First-principles data

[PBE+D3(BJ)] 2H-silicon carbide, started as wurtzite: total energy with respect to the P63mc structure (form 1) = 3.84 meV per atom
[PET-OMAD-S (machine-learned potential)] CsCl-type ruthenium monosilicide: polycrystalline longitudinal sound velocity = 6.784 km s⁻¹, shear sound speed (polycrystalline) = 3.610 km s⁻¹, Debye temperature from elastic constants = 520.1 K
[PBEsol] Ca2Sb in I4/mmm: cell volume per atom = 31 Å3/atom; vs measured: Ca2Sb (I4mm): volume 30.04 Å³/atom (diffraction)
[LDA] orthorhombic PdPt3Co4 in Pmmm, at 4 GPa: electronic DOS in a window of about ±0.2 eV centered on the Fermi energy = 1.172 states/eV per atom, spin polarization around the Fermi energy = -56.16 %, maximum atom-resolved spin moment = 1.742 μB
[Tersoff (force field)] rhombohedral ordered Ge0.3Si0.7 in R3m: cell volume per atom = 21 Å3/atom
[PBE+D3(BJ)] WMoSSe3 in Pmn21, -0.5% biaxial strain in the (010) plane: calculated E_gap = 0.8 eV
[PBEsol] trigonal ZnCdMgTe3 in P3m1: electron effective mass = 0.09 m₀
[GFN1-xTB (tight binding)] orthorhombic SnSi5 in Cmc2_1 (remark: without LO-TO splitting): highest phonon wavenumber at q = 0 (without LO–TO splitting) = 505 cm^-1
[PW91] HgTe in F-43m: cell volume per atom = 37 Å3/atom; vs measured: volume 33.85 Å³/atom (diffraction)
[LDA] Pb2Sn2S3Se in R3m, +3.6% shear strain between [0001] and [1-100]: E_strain = 5.109 meV per atom, shear component of the stress tensor = 1.728 GPa
[r²SCAN] CaF2 in Pnma: longest center-to-vertex distance in the Ca coordination polyhedron = 2.436 angstrom
[PBE] tetragonal MgInCH in P4/mmm: cell volume per atom = 13 Å3/atom
[EAM (force field)] cubic cobalt aluminide in P2_13: cell volume per atom = 14 Å3/atom
[PBEsol] tetragonal ZrPCl in P-4m2, at 1 GPa: a-axis lattice constant = 4.422 angstrom, lattice constant c = 6.318 angstrom, calculated density = 4.239 g/cm^3, average nearest-neighbor distance ⟨d_NN⟩ = 2.605 angstrom, min. Cl–1NN distance = 2.591 angstrom, longest center-to-vertex distance in the Cl coordination polyhedron = 3.213 angstrom
[MEAM (force field)] cubic CoTi in Pm-3m, -4.5% biaxial strain in the (001) plane, other dimensions held (remark: not the ground state): lowest Γ-point phonon frequency excluding acoustic modes (imaginary reported as negative) = 311.9 cm^-1
[PBE+D3(BJ)] Ga8Te3Se3S2 in Cm: cell volume per atom = 26 Å3/atom
[HSE06@PBE] monoclinic Cd4S2SeTe in Pm: calculated E_gap = 1.1 eV
[optB88-vdW] rhombohedral Sc2Sb2SeTe5 in R3m (remark: doubtful: the gap is so narrow that the bands may be inverted): electron effective mass = 0.76 m₀
[PBE] WRu2 in P-3m1: Debye temperature from elastic constants = 326.5 K
[Stillinger-Weber (force field)] rhombohedral ordered CdS0.6Se0.4 in R3m, -0.5% biaxial strain in the (11-20) plane: E_strain = 0.500 meV per atom, ⟨σ_∥⟩ (tension positive) = -0.624 GPa
[r2SCAN+rVV10] WMo3Se8 in Pmm2, +1.5% biaxial strain in the (010) plane: calculated E_gap = 0.8 eV
[r²SCAN] trigonal Pb5C4Ge in P3m1, at 2 GPa: volume change = -2.511 %
[PBEsol] SiGe5N8 in Pm, -1% uniaxial strain along [010]: a-axis lattice constant = 7.985 angstrom, b = 3.022 angstrom, lattice constant c = 7.999 angstrom, calculated density = 4.994 g/cm^3, average nearest-neighbor distance ⟨d_NN⟩ = 1.802 angstrom, min. Ge–1NN distance = 1.815 angstrom
[SevenNet-0 (machine-learned potential)] Ba3Sc2O5F2 in I4/mmm: second-order elastic constant C11 = 138.0 GPa, second-order elastic constant C12 = 52.55 GPa, second-order elastic constant C13 = 30.33 GPa, second-order elastic constant C33 = 63.93 GPa, second-order elastic constant C44 = -26.66 GPa